stannite Cu2HgSiTe4 (I-42m) by DFT (PBE) (remark: doubtful: the gap is so narrow that the bands may be crossed or inverted) → theoretical minimum direct band gap 0.033 eV
La2CrAlO6 (R-3) by DFT (PBEsol) (remark: doubtful: it includes the strain energy of another functional's geometry) → heat of formation -3.09 eV per atom
bcc iron by DFT (PBEsol) → magnetic moment 2.12 μB/atom [measured: saturation moment per atom 2.2 μB (bcc)]
copper iodide (Fm-3m) by LDA (VWN) (remark: doubtful) → density of states within about 0.2 eV of the Fermi energy 0.284 states/eV per atom
SnPtS4 (C2/m) by PET-OMat-S+D3(BJ) (machine-learned potential) → K0 39 GPa
Lu2ZnS4 (Fd-3m) by PBE+D3(BJ) → theoretical bandgap 0.70 eV [measured: Lu2ZnS4 (olivine type, Pnma): band gap 3.7 eV]
cubic double perovskite BYNO, lattice fixed to that of Ba2ScNbO6 by DFT (PBE) → lowest optical-branch frequency at the BZ center (negative for an imaginary mode) -122.7 cm^-1, ε∞ (isotropic average) 4.826, directionally averaged long-wavelength refractive index 2.197, birefringence (ne − no) 0.000
WO3 (P21/c) by PET-OMAD-S (machine-learned potential) → V/N 13.7 Å³ per atom [measured: WO3 (P4/nmm): volume 13.83 Å³/atom (diffraction)]